[PBEsol] cubic perovskite KTaO3, +1.6% biaxial strain in the (111) plane (remark: doubtful: the result may have an error that comes from the set-up or the analysis): mean electron effective mass = 0.40 m_e; vs experiment: unstrained KTaO3 (perovskite, Pm-3m): electron mass = 0.8 m_e (density-of-states, Seebeck coefficient)
[SevenNet-0 (machine-learned potential)] WTeO6 (P4/mmm, #123): volume = 14.2 Å³/atom
[MACE-MPA-0 (machine-learned potential)] EuPtAlZn2 (Imm2, #44): volume = 19.7 Å³/atom
[PBE] Ru3Co2Cu (Pm, #6), -3% uniaxial strain along [010]: longest distance from Co to its first shell of neighbours = 2.738 Å, mean transverse strain = 0.921 %
[PBEsol] ordered Zr0.5Hf0.5C (R-3m, #166): computed band gap = 0.00 eV
[WC] VTe2, sheet, on the lattice of CrTe2: net magnetic moment = 0.30 μB/atom
[PBE] Cs2Li2SiO4 (P-1, #2), -2.4% biaxial strain in the (100) plane: computed smallest direct gap = 4.167 eV
[LDA+U] ordered Mg0.5Zn0.5O (P4mm, #99): computed band gap = 0.00 eV; vs experiment: Mg0.5Zn0.5O (alloy, P63mc): band gap = 4.5 eV (film)
[PBE] Ga2AlP3 (Imm2, #44): volume = 20.9 Å³/atom
[LDA] RbBr (Pm-3m, #221), +2% biaxial strain in the (001) plane: volume = 32.2 Å³/atom; vs experiment: unstrained RbBr (Fm-3m): volume = 40.65 Å³/atom (diffraction)
[LDA] h-BN (P63/mmc), -1.6% uniaxial strain along [0001]: energy relative to the unstrained cell = 0.527 meV/atom, uniaxial stress, positive in tension = -0.571 GPa
[SevenNet-0 (machine-learned potential)] ordered GeZr0.5Hf0.5O3 (P4/mmm, #123): lowest optical phonon at the zone centre (negative if imaginary) = -292.6 cm⁻¹
[PET-OMAD-S (machine-learned potential)] ordered In0.5Sc0.5N (P3m1, #156), on the lattice of InGaN2: shear modulus (Hill average) = 33.36 GPa, Young's modulus (Hill average) = 95.00 GPa, elastic constant C11 = 270.5 GPa, elastic constant C12 = 190.1 GPa, elastic constant C13 = 173.0 GPa, elastic constant C33 = 258.5 GPa
[PBE] Mo2AlC MAX phase: formation energy = -0.21 eV/atom
[PBEsol] PbCl2, sheet, +3% biaxial strain in its plane: electron affinity = 4.32 eV
[EAM (force field)] hexagonal close-packed Re, +0.75% biaxial strain in the (0001) plane: energy relative to the unstrained cell = 3.827 meV/atom, mean in-plane stress, positive in tension = 5.507 GPa
[PBE+D3(BJ)] AlBNP (P-6m2, #187), -1.6% biaxial strain in the (0001) plane (remark: without LO-TO splitting): highest zone-center phonon frequency = 1083 cm-1
[HSE06] YIn2GaO6 (R3, #146), +2% uniaxial strain along [1-100], other dimensions held: computed smallest direct gap = 3.490 eV
[LDA] ordered Cd0.5Zn0.5S0.5Se0.5 (P3m1, #156), +3% biaxial strain in the (11-20) plane: hole mass (harmonic mean over directions) = 0.215 m_e, energy relative to the unstrained cell = 13.41 meV/atom, mean in-plane stress, positive in tension = 3.280 GPa
[PBE] Ni2AgSn (F-43m, #216) (remark: doubtful: the cell is unstable against strain in DFT): elastic constant C11 = 116.4 GPa, elastic constant C12 = 134.0 GPa, elastic constant C44 = 49.49 GPa
[SevenNet-l3i5 (machine-learned potential)] ordered MgIn0.5Al1.5O4 (R-3m, #166): shear modulus (Hill average) = 81.63 GPa, Young's modulus (Hill average) = 210.4 GPa, elastic constant C11 = 285.0 GPa, elastic constant C12 = 105.7 GPa, elastic constant C13 = 93.33 GPa, elastic constant C33 = 342.6 GPa
[HSE06@PBE] Ag2ZnSnS4 (I-42m, #121): computed smallest direct gap = 1.302 eV
[PBEsol] MnB2 (P6/mmm, #191) (remark: not the ground state): volume = 7.4 Å³/atom; vs experiment: volume = 7.93 Å³/atom (diffraction)
[r2SCAN+rVV10] ordered In0.5Ga0.5P0.75Sb0.25 (P3m1, #156) (remark: doubtful): density of states within about 0.2 eV of the Fermi level = 0.100 states/eV per atom